Calculations on orthorhombic C3 Ge1 [No. 44] with PET-MAD-S 1.6 (machine-learned potential) yield a V/N of 8.6 A^3/atom.
Calculations on Sr2ZrTiO6 [P4/mmm] (at 5 GPa) with CHGNet 0.3.0 (machine-learned potential) yield a V/N of 13.1 A^3/atom.
Calculations on orthorhombic ordered CdS0.5Se0.5 [No. 31] with PET-OMAD-S (machine-learned potential) yield a V/N of 26.4 A^3/atom.
Calculations on cubic CsPbBr3 [Pm-3m] with r²SCAN yield a V/N of 42.0 A^3/atom. Experiment gives it a volume of 40.45 Å³/atom (diffraction).
With PET-OMAD-S+D3(BJ) (machine-learned potential), we obtain for WMoS4 [P-6m2] (at 0.5 GPa) a V/N of 16.3 A^3/atom.
With r²SCAN, we obtain for tetragonal Al2 Hf1 O6 Pb1 [No. 123] (under 4 GPa) a V/N of 9.9 A^3/atom.
With PBEsol, we obtain for VZrN2Cl [F222] a V/N of 15.1 A^3/atom.
With MACE-MPA-0+D3(BJ) (machine-learned potential), we obtain for monoclinic Cd1 S2 Sn1 [No. 8] (remark: doubtful) a V/N of 21.8 A^3/atom.
Calculations on LiInAuSn [F-43m] with PBEsol yield a V/N of 20.0 A^3/atom.
With PBEsol, we obtain for cubic diamond (carbon) (+4.5% uniaxial strain parallel to [001]) a V/N of 5.8 A^3/atom. Experiment gives unstrained C (Fd-3m) a volume of 5.67 Å³/atom (283 K, diffraction).
Calculations on tetragonal Li1 Mg6 Mn1 O8 [No. 123] (+2% biaxial strain parallel to (100)) with PBEsol yield a V/N of 9.5 A^3/atom.
Calculations on orthorhombic silver(I) selenide (-1.5% biaxial strain parallel to (001)) with PBEsol yield a V/N of 19.0 A^3/atom. In the lab, unstrained Ag2Se (P212121) shows a volume of 19.86 Å³/atom (290 K, diffraction).
With PET-OMat-S (machine-learned potential), we obtain for orthorhombic Ag3 Al5 [No. 38] (+0.75% uniaxial strain parallel to [001]) a V/N of 16.9 A^3/atom.
With r²SCAN, we obtain for Zr4WC5 [R-3m] (+1% biaxial strain in the (0001) plane) a V/N of 12.6 A^3/atom.
Calculations on ideal beta-cristobalite germania [No. 227] with PBEsol yield a V/N of 20.8 A^3/atom. When GeO2 (P42/mnm) is measured, the volume is 9.22 Å³/atom (diffraction).
With LDA, we obtain for tetradymite-type Sb2SeTe2 (+3% uniaxial strain parallel to [11-20]) a V/N of 29.8 A^3/atom. When unstrained Sb2SeTe2 (R-3m) is measured, the volume is 30.32 Å³/atom (302 K, diffraction).
Calculations on rhombohedral LiBiO3 (lithium bismuthate) [No. 167] with PBEsol yield a V/N of 12.0 A^3/atom.
With PBE, we obtain for NdNiB2 [Pnma] a V/N of 12.7 A^3/atom.
Calculations on rhombohedral Bi3 Sb1 Te6 [No. 160] with r2SCAN+D3(BJ) yield a V/N of 34.4 A^3/atom.
With r²SCAN, we obtain for BaCo2SbAsO8 [R3] a V/N of 13.7 A^3/atom.
Calculations on orthorhombic ordered Hf0.5Zr0.25Ti0.25N [No. 65] with PBEsol yield a V/N of 11.0 A^3/atom.
Calculations on cubic STO with PBEsol yield a V/N of 11.8 A^3/atom. When it is measured, the volume is 11.85 Å³/atom (diffraction).
Calculations on tetragonal Ga2 In1 P3 [No. 119] (+0.75% biaxial strain parallel to (110)) with PBEsol yield a V/N of 21.9 A^3/atom.
Calculations on tetragonal diplatinum silicide (+1% biaxial strain parallel to (001)) with PET-OMAD-S (machine-learned potential) yield a V/N of 15.3 A^3/atom. Experiment gives unstrained Pt2Si (I4/mmm) a volume of 15.49 Å³/atom (diffraction).